Computed values

Sr2HfMoO6 (space group Fm-3m), keeping the Ba2HfMoO6 lattice
functional: PBEsol+DMFT
calculated band gap: 0.00 eV

HfTi2Al2N5 (space group R-3m)
functional: BEEF-vdW
volume: 9.7 Å³/atom

AuPb (space group P63/mmc), on the lattice of AuSn
functional: HSE06 hybrid DFT
elastic stiffness constant C13: 89.80 GPa
elastic stiffness constant C33: 172.4 GPa
elastic stiffness constant C44: 39.94 GPa
Poisson's ratio νH in the Hill approximation: 0.425

CaFeOS (space group Cmc21), keeping the CaCoOS lattice
functional: HSE06 hybrid DFT
calculated band gap: 2.51 eV
expt.: unstrained CaFeOS (polar hexagonal layered, CaZnOS type, P63mc): band gap = 1.43 eV (powder, diffuse reflectance UV-visible spectroscopy)

NbPdNi2Si4 (space group Pm)
functional: DFT (PBEsol)
reflectivity R(λ = 589 nm): 50.36 %
refractive index at 589 nm: 3.463
imaginary refractive index (589 nm): 2.826
refractive index at 193 nm: 1.975
imaginary refractive index (193 nm): 2.635

VBiO3 (space group Pm-3m), keeping the AlBiO3 lattice
functional: PBEsol+DMFT
max. long-lived d moment (PM state): 1.405 μB
largest instantaneous d-shell magnetic moment: 1.975 μB
quasiparticle mass enhancement: 3.298

Pd5In (space group C2/m)
functional: DFT (PBEsol)
lowest Γ-point phonon frequency excluding acoustic modes (imaginary reported as negative): 94.51 cm-1

Li2MgBr4 (space group Cmmm), under uniaxial strain of +1.6% in the [010] direction
functional: SevenNet-0 (machine-learned potential)
energy relative to the unstrained structure: 0.348 meV per atom
tension-positive uniaxial stress: 0.283 GPa